Computed values

| crystal | space group | system | measured | theory | remark | result |
|---|---|---|---|---|---|---|
| In₂O₃ | C2/m | - | In2O3 (R-3c): volume = 12.61 Å³/atom (diffraction) | GGA-PBEsol | - | volume 13.2 Å³ per atom |
| ordered Hf₀.₇₅Zr₀.₂₅O₂ | P4̄2m | +1% uniaxial strain along [001] | - | LDA | - | energy relative to the unstrained cell 1.010 meV/atom; uniaxial stress, positive in tension 3.437 GPa |
| TiPbCa₂O₆ | I4/m | - | - | GGA-PBEsol | - | lattice constant a 5.548 Å; lattice constant c 8.098 Å; density 5.746 g/cm³; mean distance to the nearest neighbour 2.061 Å |
| ordered Nb₁.₅Ta₁.₅Al | Pmm2 | on the lattice of Nb3Mo3Al2 | - | GGA-PBE | - | density of states within about 0.2 eV of the Fermi level 1.375 states/eV per atom |
| Mn₄MgS₆ | R3̄ | - | - | TPSS | doubtful: it includes the strain energy of another functional's geometry | formation energy -0.75 eV per atom |
| SiO₂ | P6₃22 | +2.4% biaxial strain in the (0001) plane, other dimensions held | - | SevenNet-0+D3(BJ) (machine-learned potential) | - | energy relative to the unstrained cell 3.686 meV/atom; mean in-plane stress, positive in tension 1.452 GPa |
| pyrite-type TiO₂ | - | at 8 GPa | TiO2 (rutile, P42/mnm) at ambient pressure: density = 4.25 g/cm³ (synthetic) | GGA-PBE | - | lattice constant a 4.848 Å; density 4.655 g/cm³; mean distance to the nearest neighbour 1.981 Å; mean distance from the Ti site to its 6 nearest neighbours 1.981 Å |
| LiC | Fm-3m | - | LiC (orthorhombic, Immm): density = 1.3 g/cm³ | GGA-PBEsol | - | density 1.691 g/cm³ |
| Al₄Ce | I4/mmm | - | - | GGA-PBEsol | - | volume 19.8 Å³ per atom |
| WNbCN | P3m1 | - | - | GGA-PBE | - | lattice constant a 2.942 Å; lattice constant c 5.763 Å; density 11.64 g/cm³; mean distance to the nearest neighbour 2.203 Å; shortest distance from Nb to its first shell of neighbours 2.269 Å; longest distance from Nb to its first shell of neighbours 2.273 Å |
| GaInSc₄N₆ | Pm | - | - | LDA | - | electron effective mass 0.43 electron masses |
| Ta2O5 | Cmmm | -1% biaxial strain in the (100) plane | unstrained Ta2O5 (phase not stated): band gap = 3.85 eV (crystalline) | GLLB-SC | - | computed band gap 4.48 eV |
| WTiLiO₅ | Amm2 | +0.75% uniaxial strain along [001] | - | GGA-PBEsol | - | volume 11.6 Å³ per atom |
| Al₂ScLaO₆ | I4̄2m | - | - | BLYP | doubtful: it includes the strain energy of another functional's geometry | formation energy -3.33 eV per atom |
| cuprite-type Ag₂O | - | -0.5% biaxial strain in the (001) plane | unstrained Ag2O (Pn-3m): volume = 17.50 Å³/atom (diffraction) | PET-OMat-S (machine-learned potential) | - | volume 18.6 Å³ per atom |
| Ca2Pb3Ge3 | P-4m2 | - | - | GGA-PBEsol | - | density 7.897 g/cm³; mean distance to the nearest neighbour 3.199 Å; lattice constant a 4.581 Å; lattice constant c 9.215 Å; mean distance from the Ge site to its 12 nearest neighbours 3.232 Å |